DFT results

Ir5Ru [P4/mmm]
functional: r2SCAN
mass per unit volume: 20.86 g/cc
average nearest-neighbor distance: 2.699 Å
length of lattice vector a: 2.711 Å
lattice parameter c: 11.51 Å
average nearest-neighbor distance at the 12-coordinate Ru site: 2.695 Å

Mg2ZrIn [P4/mmm]
functional: PBEsol
volume: 20.9 Å3/atom

WSi5C6 [C222]
functional: r2SCAN+SOC
volume: 10.9 Å3/atom

Be2ZnCdTe4 [Pc]
functional: HSE06
volume: 26.7 Å3/atom

L12 TiPt3 [Pm-3m], at 8 GPa
functional: HSE06
density of electronic states g(E) within roughly 0.2 eV on either side of the Fermi level: 0.204 states/eV per atom
Fermi-surface average of v_F: 3.806 10⁵ m/s

W4Ag [I4/mmm]
functional: r2SCAN
density of electronic states g(E) within roughly 0.2 eV on either side of the Fermi level: 0.822 states/eV per atom
isotropically averaged Drude plasma energy: 3.830 eV
intraband plasma frequency ω_p (E ∥ ab): 3.689 eV
unscreened plasma frequency along c: 4.099 eV
(ρλ)_avg over directions: 12.23 10⁻¹⁶ Ω m²
in-plane ρλ product: 12.76 10⁻¹⁶ Ω m²

CsRb2KF4 [Imm2]
functional: PBE0
calculated band-gap energy: 7.48 eV

Ag2Al2SSe3 [C2]
functional: PBEsol
lowest optical-branch frequency at the BZ center (negative for an imaginary mode): 23.44 cm-1

BiScSeTe2 [R-3m]
functional: optPBE-vdW
formation enthalpy: -0.82 eV atom⁻¹

Mg3Zn4S5Se2 [R3m]
functional: PBEsol
calculated band-gap energy: 1.75 eV

YZrAl4 [F-43m]
functional: PET-OMat-S (machine-learned potential)
G_VRH: 77.01 GPa
polycrystalline Young's modulus (Hill): 181.2 GPa
single-crystal elastic constant C11: 198.8 GPa
single-crystal elastic constant C12: 40.68 GPa
single-crystal elastic constant C44: 75.66 GPa
ν_VRH: 0.177

B1 InN, -1.6% biaxial strain in the (110) plane
functional: r2SCAN
calculated band-gap energy: 0.54 eV
observed: unstrained InN (P63mc): band gap 0.71 eV (10 K)

TaAl5 [P4/mmm]
functional: PBEsol
density of electronic states g(E) within roughly 0.2 eV on either side of the Fermi level: 0.572 states/eV per atom
isotropically averaged Drude plasma energy: 7.080 eV
intraband plasma frequency ω_p (E ∥ ab): 7.387 eV
unscreened plasma frequency along c: 6.422 eV
(ρλ)_avg over directions: 8.219 10⁻¹⁶ Ω m²
in-plane ρλ product: 7.847 10⁻¹⁶ Ω m²

ZnSnTeO6 [P312]
functional: MACE-MPA-0 (machine-learned potential)
lowest optical-branch frequency at the BZ center (negative for an imaginary mode): 99.87 cm-1

NaAg3ZrSe4 [P-43m]
functional: WC
volume: 27.6 Å3/atom

LiSe8 [P-1]
functional: rVV10
formation enthalpy: -0.09 eV atom⁻¹

Mg2CuAlSe4 [I-42m], -3% biaxial strain in the (100) plane
functional: SOGGA
remark: without LO-TO splitting
highest-frequency Γ mode without LO–TO splitting: 359 cm-1

Na3NbSe4 [I-43m]
functional: PBEsol
volume: 24.8 Å3/atom

MgHg2ZnTe4 [R3m]
functional: PET-OMAD-S (machine-learned potential)
G_VRH: 11.13 GPa
polycrystalline Young's modulus (Hill): 30.63 GPa
single-crystal elastic constant C11: 60.44 GPa
single-crystal elastic constant C12: 33.91 GPa
single-crystal elastic constant C13: 28.29 GPa
single-crystal elastic constant C33: 67.39 GPa

K2Li2SSe [P4mm]
functional: r2SCAN
conduction-band effective mass: 0.34 m0

Zr4S2Se5Te [P3m1]
functional: r2SCAN+D3(BJ)
density of electronic states g(E) within roughly 0.4 eV on either side of the Fermi level: 0.200 states/eV per atom

NaAlAsH [P6_3mc], at 9 GPa
functional: PBE0
remark: without LO-TO splitting
highest-frequency Γ mode without LO–TO splitting: 1807 cm-1

Ruddlesden-Popper Ba2ZrO4 [I4/mmm]
functional: r2SCAN
static dielectric constant ε_0: 35.5

MgZnHg2SeTe3 [Pmm2]
functional: HSE06
lowest optical-branch frequency at the BZ center (negative for an imaginary mode): 25.76 cm-1

Pb3Sn2S2Se3 [R3m], -1.5% biaxial strain in the (11-20) plane
functional: r2SCAN
remark: doubtful: the gap is so narrow that the bands may be crossed or inverted
calculated direct band gap: 0.137 eV

KSnFI2 [P2_1/m], +1.5% biaxial strain in the (001) plane
functional: HSE06+D3(BJ)
volume: 30.5 Å3/atom

ordered Na0.5Li1.5O [P-4m2]
functional: HSE06
remark: doubtful: it includes the strain energy of another functional's geometry
formation enthalpy: -1.64 eV atom⁻¹

ordered Cd0.5Hg0.5Se [P4/mmm]
functional: PET-OMat-S (machine-learned potential)
lowest optical-branch frequency at the BZ center (negative for an imaginary mode): 33.80 cm-1

Cs2SnSb2 [Ibam]
functional: PBEsol
remark: doubtful
average high-frequency dielectric constant: 7.679
long-wavelength index of refraction (isotropic average): 2.771

CsTaOCl4 [C2]
functional: PBEsol
remark: doubtful
hole effective mass (harmonic mean over directions): 2.126 m0

ScYN2 [P-3m1]
functional: PBEsol
remark: without LO-TO splitting
highest-frequency Γ mode without LO–TO splitting: 598 cm-1

LiClF2 [R-3m]
functional: r2SCAN
formation enthalpy: -1.72 eV atom⁻¹